Simulation summary

Within PBE, Ca2NbSnO6 [Pmm2] is found to have a mean density of states in a window of roughly ±0.2 eV centred on EF of 0.240 states/eV per atom.
Within PET-OMat-S+D3(BJ) (machine-learned potential), beta-indium(II) selenide is found to have a bulk modulus K of 28 GPa. In the lab, InSe (3-layer polytype, R3m) shows a bulk modulus of 24 GPa (single crystal, single-crystal X-ray diffraction under pressure).
BaGa2H2 [P-3m1, #164] (+1.5% [0001] uniaxial strain) was studied in vdW-DF-cx, where its mean density of states in a window of roughly ±0.2 eV centred on EF equals 0.053 states/eV per atom, its strain-induced change in total energy equals 0.725 meV/atom and its σ_uniaxial (tensile > 0) equals 0.878 GPa.
NbCr2C3 [P-62m] (at 10 GPa) was studied in r2SCAN, where its V/N equals 9.1 A^3/atom.
Sr2ZrTiO6 [I4/m, #87] (ε_biax = +0.75% in the (100) plane) was studied in rigid-ion Morse (force field), where its V/N equals 13.2 A^3/atom.
Li4CoCuIn2 [R3m, #160] was studied in RPBE, where its mean density of states in a window of roughly ±0.2 eV centred on EF equals 0.537 states/eV per atom, its spin polarisation in the vicinity of the Fermi level equals -22.38 % and its highest spin magnetic moment among all atomic sites equals 0.424 μ_B.
Within PBE, TaSbO5 [Pm, #6] is found to have an effective mass of electrons of 0.49 m₀.
Within PBEsol, OsPSb [Pmn21, #31] (at the lattice parameters of OsPAs) is found to have a calculated VBM–CBM gap of 0.36 eV.
In3AlP2As2 [Pmm2, #25] (ε_biax = +1.5% in the (001) plane) was studied in HSE06@PBE, where its calculated direct band gap equals 0.959 eV.
Ni2Al [P-3m1, #164] was studied in PBEsol, where its V/N equals 11.2 A^3/atom.
Ti3Co3Si2Ge [P-6, #174] was studied in MS2, where its net magnetization equals 0.11 μB/atom.
MnFeNi6 [Fm-3m] (-2.25% biaxial strain in the (001) plane, other dimensions held) was studied in PBEsol, where its mean density of states in a window of roughly ±0.2 eV centred on EF equals 0.823 states/eV per atom, its spin polarisation in the vicinity of the Fermi level equals -23.63 %, its highest spin magnetic moment among all atomic sites equals 3.045 μ_B, its strain-induced change in total energy equals 17.59 meV/atom and its average in-plane normal stress (+ tensile, − compressive) equals -11.98 GPa.
MoPb2 [P6222] was studied in MACE-MPA-0 (machine-learned potential), where its VRH shear modulus G equals 30.87 GPa, its Young's modulus E in the Hill approximation equals 80.92 GPa, its C11 equals 92.31 GPa, its C12 equals 36.69 GPa, its C13 equals 69.42 GPa and its C33 equals 166.9 GPa.
InAlAsSb [P3m1, #156] (ε_biax = +1.5% in the (10-10) plane) was studied in PBE+rVV10L, where its V/N equals 30.0 A^3/atom.
MnFe6Co [P4/mmm] was studied in PET-OMat-S (machine-learned potential), where its frequency of the lowest Γ-point optical mode (negative values denote imaginary frequencies) equals 169.2 cm^-1.
Within PET-OMat-S (machine-learned potential), Cu5NiSn2 [Pmm2, #25] (-1.2% [001] uniaxial strain) is found to have a V/N of 14.1 A^3/atom.
Within PBE+D3, ordered Ge0.75Si0.25O2 [R-3, #148] is found to have an effective mass of electrons of 0.20 m₀.
Within r2SCAN, ordered Sn0.4Ge0.6 [Cm, #8] (ε_biax = +0.75% in the (001) plane) is found to have a distance from Ge to its farthest first-shell neighbor of 2.700 Å and a strain perpendicular to the (001) plane of -0.487 %.
Within PBE, wurtzite indium monophosphide is found to have a VRH shear modulus G of 30.55 GPa, a Young's modulus E in the Hill approximation of 78.23 GPa, a C11 of 103.5 GPa, a C12 of 42.23 GPa and a C13 of 31.03 GPa. As measured, InP (F-43m) has a shear modulus of 33 GPa and a Young's modulus of 89 GPa.
Within PET-OMat-S (machine-learned potential), Ni3Ag3Sn2 [P-4m2, #115] is found to have a V/N of 15.9 A^3/atom.
Within LDA, Fe3Li [Pm-3m] is found to have a mean density of states in a window of roughly ±0.2 eV centred on EF of 0.758 states/eV per atom, an avg. Fermi velocity vF of 3.247 10⁵ m/s, a spin polarisation in the vicinity of the Fermi level of -1.29 %, a VRH shear modulus G of 62.02 GPa, a Young's modulus E in the Hill approximation of 166.5 GPa and a C11 of 201.9 GPa.
YSc2Al2N5 [R3m, #160] (under 1.5 GPa) was studied in PBE, where its volumetric strain equals -0.736 %.
ordered CsCl0.5Br0.5 [Fm-3m, #225] was studied in PBEsol, where its effective mass of electrons equals 0.32 m₀.
Within PBE, Pb4Zn2SeTe5 [Pm] (-0.8% biaxial strain in the (010) plane) is found to have a distance from Zn to its farthest first-shell neighbor of 2.733 Å and a strain perpendicular to the (010) plane of 0.430 %.